monoclinic HgAlInO₂Se₂ (C2) / PBE / volume 23.8 Å³/atom
tetragonal vanadium tantalum oxide (VTaO₄) (I-4m2), spin polarisation off / PBEsol / volume 11.0 Å³/atom
trigonal Mo₄SSeTe₆ (P3m1), (0001)-plane biaxial strain: +0.8% / r2SCAN+rVV10 / volume 24.3 Å³/atom
ZrSiO4 (I41/amd) / PET-MAD-S 1.6 (machine-learned potential) / volume 10.9 Å³/atom [lab value: volume = 10.99 Å³/atom (diffraction)]
trigonal lead cadmium selenide (Pb₂CdSe₃) (P-3m1) / PBE / volume 27.8 Å³/atom
rhombohedral gallium scandium aluminum oxide (GaScAl₂O₆) (R3), (0001)-plane biaxial strain: -2.25% / PET-MAD-S 1.6+D3(BJ) (machine-learned potential) / volume 9.2 Å³/atom
β-Li3N (P63/mmc) / LDA / volume 8.0 Å³/atom [lab value: Li3N (P6/mmm): volume = 11.36 Å³/atom (diffraction)]
hexagonal YNbN₂S (P-6m2), ε_[0001] = +1%, uniaxial / PBE / volume 15.1 Å³/atom
trigonal barium cadmium tantalate (P-3m1), (0001)-plane biaxial strain: +0.75% / SevenNet-0 (machine-learned potential) / volume 15.2 Å³/atom
hexagonal elemental bismuth (P6₃/mmc) / PBEsol / volume 30.0 Å³/atom [lab value: Bi (R-3m): volume = 35.07 Å³/atom (78 K, diffraction)]
monoclinic erbium vanadium copper phosphide (Er₂V₃Cu₉P₇) (Pm) / PBE / volume 13.7 Å³/atom
Pb5Ge7 (P3) / LDA / volume 27.7 Å³/atom
orthorhombic chromium carbide (Cr₃C) (Pnma) / PET-OMat-S (machine-learned potential) / volume 9.7 Å³/atom
tetragonal strontium titanium iron oxide (Sr₂TiFeO₆) (P4/mmm) / PBEsol / volume 11.3 Å³/atom
monoclinic H₂CdO₂ / LDA / volume 9.4 Å³/atom [lab value: volume = 9.85 Å³/atom (diffraction)]
hexagonal titanium vanadium silicide (Ti₃V₂Si₃) (P6₃/mcm), (10-10)-plane biaxial strain: +3% / CHGNet 0.3.0 (machine-learned potential) / volume 14.9 Å³/atom
trigonal thallium indium phosphide (TlIn₂P₃) (P3m1), ε_[1-100] = +4.5%, uniaxial / PBE+D3(BJ) / volume 27.0 Å³/atom
trigonal Ge₂As₂Te₅ (P-3m1), (0001)-plane biaxial strain: -1.2% / rVV10 / volume 28.7 Å³/atom
rhombohedral Mo-Ni compound MoNi (R-3m) / EAM (force field) / volume 14.2 Å³/atom
cubic copper gallium nitride (Cu₃GaN) (Pm-3m) / PET-OMAD-S (machine-learned potential) / volume 12.0 Å³/atom
orthorhombic Mn-Fe-Pt-Ni compound MnFePtNi (Pmmm), (001)-plane biaxial strain: +1% / PET-OMat-S (machine-learned potential) / volume 13.1 Å³/atom
cubic tin hafnium nitride (SnHf₅N₈) (F-43m) / PBE / volume 13.4 Å³/atom
Ba2PbSn3O9 (P4/mmm), at 2.5 GPa / PBE / volume 14.2 Å³/atom
hexagonal InGe₂N (P6₃/mmc) / MACE-MPA-0 (machine-learned potential) / volume 18.2 Å³/atom
HfTiSi2 (P21/m) / PBEsol / volume 15.8 Å³/atom
NiSe (F-43m) / r²SCAN / volume 18.4 Å³/atom [lab value: NiSe (P63/mmc): volume = 15.55 Å³/atom (diffraction)]
orthorhombic SnSiO₄ (Imm2) / PBE / volume 21.6 Å³/atom
monoclinic cadmium mercury telluride (CdHg₅Te₆) (C2), (001)-plane biaxial strain: +1% / PET-OMat-S (machine-learned potential) / volume 34.1 Å³/atom
monoclinic HfGeSi₄O₁₂ (C2) / PBEsol / volume 14.1 Å³/atom
tetragonal RhSbO₄ (I4₁md) / r²SCAN / volume 11.2 Å³/atom
MnZnTe2 (P-4m2), +1.5% biaxial strain in the (001) plane / PBEsol / volume 28.7 Å³/atom
cubic lithium strontium aluminum telluride (Li₃SrAlTe₄) (P-43m) / LDA / volume 29.7 Å³/atom